monoclinic Al2TaO5F (C2/m, no. 12) was studied in r2SCAN+D4, where its volume per atom equals 12 Å3/atom.
Within r²SCAN, orthorhombic Hf3Co4Si4 (Immm, no. 71) is found to have a volume per atom of 14 Å3/atom.
trigonal Nb2N (diniobium nitride) (P-3m1, no. 164) was studied in r2SCAN+rVV10, where its volume per atom equals 14 Å3/atom.
Within PBE, tetragonal Sc2Cu (I4/mcm, no. 140) is found to have a volume per atom of 20 Å3/atom.
orthorhombic BaLu2Te4 (Cmcm, no. 63) was studied in r2SCAN+rVV10, where its volume per atom equals 34 Å3/atom. As measured, BaLu2Te4 (Pnma) has a volume of 33.78 Å³/atom (293 K, diffraction).
Within r²SCAN, Ta5Ni4P4 (I4/m) is found to have a volume per atom of 13 Å3/atom.
U3TiBi3Sb2 (P63/mcm) was studied in r²SCAN, where its volume per atom equals 27 Å3/atom.
orthorhombic Cl2O4 (dichlorine tetroxide) (P2_12_12_1, no. 19) was studied in HSE06+D3, where its volume per atom equals 18 Å3/atom.
Within r2SCAN+U, tetragonal Ac2NiAlO6 (I4/mmm, no. 139) is found to have a volume per atom of 12 Å3/atom.
Within HSE06, Lu2TeO6 (P312) is found to have a volume per atom of 13 Å3/atom.
monoclinic Li3V4O8 (C2/m, no. 12) was studied in r2SCAN+U, where its volume per atom equals 10 Å3/atom.
Within r²SCAN, Li4(PO4)F (P-1) is found to have a volume per atom of 10 Å3/atom.
Within r²SCAN, InAlSiSe4 (I-4) is found to have a volume per atom of 29 Å3/atom.
monoclinic Ag4O3 (C2/m, no. 12) was studied in r²SCAN, where its volume per atom equals 16 Å3/atom.
Sc2TiTaN5 (Cm) was studied in PBEsol, where its volume per atom equals 11 Å3/atom.
orthorhombic CaLaNi10H (Cmmm, no. 65) was studied in r²SCAN, where its volume per atom equals 13 Å3/atom.